{"compound": "V-Au compound V3Au", "space_group": "Cmmm, orthorhombic", "method": "r²SCAN", "volume [Å³ per atom]": 14.3, "observed": "V3Au (Pm-3m): volume 15.57 Å³/atom (diffraction)"}
{"compound": "Ti-Au compound TiAu2", "space_group": "I4/mmm, tetragonal", "method": "TM", "volume [Å³ per atom]": 16.6, "observed": "volume 16.74 Å³/atom (diffraction)"}